{"compound": "TiFePb", "space_group": "P-62m", "system": "at 2 GPa", "method": "PW91", "spin polarisation in the vicinity of the Fermi level [%]": -36.97}
{"compound": "ZnSiN2 (zinc silicon nitride)", "space_group": "P3m1", "system": "+0.75% shear strain between [11-20] and [1-100]", "method": "PBE0@PBE", "calculated Eg (direct) [eV]": 2.716}
{"compound": "Ge2VSbTe5", "space_group": "P3m1", "system": "+1.6% biaxial strain in the (0001) plane, other dimensions held", "method": "DFT-HSE06", "maximum spin magnetic moment on a single atom [Bohr magnetons]": 2.115}
{"compound": "GaAlO3", "space_group": "R32", "method": "DFT-r2SCAN", "remark": "doubtful", "hole conductivity effective mass (directional harmonic mean) [m_e]": 1.533}
{"compound": "Ir2Co3AgAl6", "space_group": "P-3m1", "method": "SCAN", "remark": "doubtful: it includes the strain energy of another functional's geometry", "formation energy from the elements [eV per atom]": -0.7}
{"compound": "NaMgHBr2", "space_group": "Pmmm", "system": "at 1.5 GPa", "method": "HSE06@PBE", "calculated Eg (direct) [eV]": 5.202}
{"compound": "GeSb2Se4", "space_group": "R3m", "method": "DFT-r2SCAN", "remark": "doubtful: it includes the strain energy of another functional's geometry", "formation energy from the elements [eV per atom]": -0.2}
{"compound": "MgZnO2", "space_group": "Pmc21", "system": "-1.6% uniaxial strain along [100]", "method": "PET-MAD-S 1.6 (machine-learned potential)", "strain-induced change in total energy [meV per atom]": 1.237, "uniaxial stress (+ tensile, − compressive) [GPa]": -2.104}
{"compound": "orthorhombic barium iodide", "method": "PBE0@PBE", "calculated Eg (direct) [eV]": 4.937}
{"compound": "ordered W0.25Mo0.75Te2", "space_group": "P-6m2", "system": "-2% uniaxial strain along [11-20]", "method": "rVV10", "lattice constant c [angstrom]": 28.59, "mass density [g/cm^3]": 7.854, "average nearest-neighbor distance [angstrom]": 2.756, "shortest Te–neighbor distance in the first coordination shell [angstrom]": 2.755, "distance from Te to its farthest first-shell neighbor [angstrom]": 2.774, "average transverse strain [%]": 0.437}
{"compound": "ordered PdGe0.5Si0.5", "space_group": "P2_1/m", "system": "+1.5% biaxial strain in the (010) plane", "method": "SevenNet-l3i5 (machine-learned potential)", "average volume per atom [Å³ per atom]": 16}
{"compound": "ordered Ge0.1Si0.9", "space_group": "I-4m2", "method": "GFN1-xTB (tight binding)", "remark": "without LO-TO splitting", "highest phonon wavenumber at q = 0 (without LO–TO splitting) [cm^-1]": 440}
{"compound": "HgS (mercury sulfide)", "space_group": "P6_3mc", "system": "started as P63mc (form 1)", "experiment": "HgS (F-43m): volume 25.05 Å³/atom (diffraction)", "method": "PET-OMat-S (machine-learned potential)", "average volume per atom [Å³ per atom]": 27}
{"compound": "BaCuF4", "space_group": "Cmc2_1", "experiment": "volume 14.46 Å³/atom (diffraction)", "method": "PET-OMAD-S (machine-learned potential)", "average volume per atom [Å³ per atom]": 14}
{"compound": "ordered W0.5Mo0.5S2", "space_group": "P-6m2", "system": "-1% uniaxial strain along [11-20]", "method": "optB88-vdW", "remark": "doubtful", "me* [m_e]": 0.64}
{"compound": "RuNiSi4", "space_group": "R-3m", "method": "MACE-MPA-0 (machine-learned potential)", "average volume per atom [Å³ per atom]": 14}
{"compound": "HfZr3O8", "space_group": "P1", "system": "-1.5% uniaxial strain along [001]", "method": "HSE06@PBE", "calculated VBM–CBM gap [eV]": 5.6}
{"compound": "Mo2S2SeTe", "space_group": "P3m1", "system": "+1% uniaxial strain along [11-20]", "method": "PBE+D3(BJ)", "a-axis lattice constant [angstrom]": 3.261, "lattice constant c [angstrom]": 12.59, "mass density [g/cm^3]": 6.582, "average nearest-neighbor distance [angstrom]": 2.496, "shortest S–neighbor distance in the first coordination shell [angstrom]": 2.423, "distance from S to its farthest first-shell neighbor [angstrom]": 2.433}
{"compound": "K3LiCr2O8", "space_group": "P-3m1", "method": "PET-OMat-S+D3(BJ) (machine-learned potential)", "average volume per atom [Å³ per atom]": 15}
{"compound": "Hf2CuAl", "space_group": "P3m1", "method": "DFT-r2SCAN", "calculated VBM–CBM gap [eV]": 0.0}
{"compound": "Sn3PbTe4", "space_group": "Pm-3m", "method": "DFT-r2SCAN", "calculated VBM–CBM gap [eV]": 0.2}
{"compound": "Cu3In2GaO6", "space_group": "C2/m", "method": "DFT-PBEsol", "mass density [g/cm^3]": 6.419, "average nearest-neighbor distance [angstrom]": 1.898, "a-axis lattice constant [angstrom]": 14.83, "unit cell dimension b [angstrom]": 3.179, "lattice constant c [angstrom]": 6.783, "conventional unit cell angle β [deg]": 108.6}
{"compound": "Pd3Co3GeSi2", "space_group": "P-6", "system": "spins ferromagnetic", "method": "DFT-r2SCAN", "total magnetic moment per atom [Bohr magnetons per atom]": 0.4}
{"compound": "LuCr6Ga6", "space_group": "P6/mmm", "method": "DFT-PBE", "a-axis lattice constant [angstrom]": 5.042, "lattice constant c [angstrom]": 8.675}